Simulation summary

| crystal | space group | case | theory | result | expt. |
|---|---|---|---|---|---|
| CaAl₂Si₂ | #164 | +1% biaxial strain in the (0001) plane | PBEsol | average DOS within approximately ±0.2 eV of the Fermi level 0.156 states/eV per atom; ΔE vs. the undeformed cell 2.084 meV/atom; half-trace of the in-plane stress tensor (compression negative) 1.606 GPa | - |
| WS₂ (tungsten disulfide) | #194 | +1.2% uniaxial strain along [11-20] | GFN1-xTB (tight binding) | mean atomic volume 17.2 Å³ per atom | unstrained WS2 (P63/mmc): volume 17.68 Å³/atom (diffraction) |